Computed values

* VMoS₂Se₂ [P6̄m2]: r2SCAN+D3(BJ) V/N 18.9 Å^3/atom
* LaCu5 [F-43m]: OFR2 V/N 14.9 Å^3/atom
* Al₃PtCo₂ [Cmmm]: r²SCAN V/N 12.4 Å^3/atom
* MgCu₆Ge [P4/mmm]: HISS (remark: doubtful: it relaxed to a cell whose proportions differ from the given one's by over 8%) V/N 13.0 Å^3/atom
* LiBGeS₄ [I4̄]: MS0 V/N 18.9 Å^3/atom
* Cu₃SbTe₄ [P4̄3m]: r²SCAN V/N 27.9 Å^3/atom
* Al₂Rb₂As₂O [C2/m]: r²SCAN V/N 24.2 Å^3/atom
* Ti3CoPt2Si3 [P3m1], -2% biaxial strain in the (0001) plane: r²SCAN V/N 16.0 Å^3/atom
* AlGa₇As₂Sb₆ [Pm], (001) plane strained biaxially by +0.8%: PET-OMAD-S+D3(BJ) (machine-learned potential) V/N 26.3 Å^3/atom
* RuScBa₂O₆ [Fm3̄m]: r²SCAN (remark: not the ground state) V/N 13.5 Å^3/atom
* Zr₂SrBaO₆ [R3m], pressure: 5 GPa: rigid-ion Morse (force field) (remark: doubtful) V/N 14.2 Å^3/atom
* Ti₂ZrHfTe₈ [P2/m], uniaxial strain ∥ [100]: -2.25%: rev-vdW-DF2 V/N 27.9 Å^3/atom
* Zr₃Se₂ [I4/mmm]: r2SCAN+D3(BJ) V/N 21.5 Å^3/atom
* ordered Sr₂.₅Ca₀.₅Cd₂ [P4/mmm], (001) plane strained biaxially by +2%: SevenNet-0 (machine-learned potential) V/N 37.6 Å^3/atom
* ZrHfSbAs [P6̄m2]: PBEsol V/N 21.4 Å^3/atom
* MnTe [P6₃/mmc], (0001) plane strained biaxially by -1%: LDA V/N 21.3 Å^3/atom; vs experiment: unstrained MnTe (P63/mmc): volume = 25.20 Å³/atom (diffraction)
* TcZnPb₂O₆ [I4/m]: PBEsol V/N 12.3 Å^3/atom
* Ta₂TiNb₂C₅ [R3m], pressure: 4 GPa: r²SCAN V/N 10.9 Å^3/atom
* Y₂LaB₆ [R3̄m], (0001) plane strained biaxially by +2%: r²SCAN V/N 13.3 Å^3/atom
* vacancy-ordered double perovskite Rb2PdBr6 [Fm-3m]: r2SCAN+D3(BJ) V/N 30.7 Å^3/atom; vs experiment: volume = 27.94 Å³/atom (diffraction)
* LiEuP [P6₃/mmc]: PET-OMat-S (machine-learned potential) V/N 20.7 Å^3/atom
* Ga₃Fe₇ [C2/m]: PBEsol V/N 11.7 Å^3/atom
* TaSr₂O₄ [I4/mmm]: r²SCAN V/N 14.6 Å^3/atom
* ordered LiCd₀.₅Mg₀.₅ [F4̄3m]: r²SCAN V/N 19.3 Å^3/atom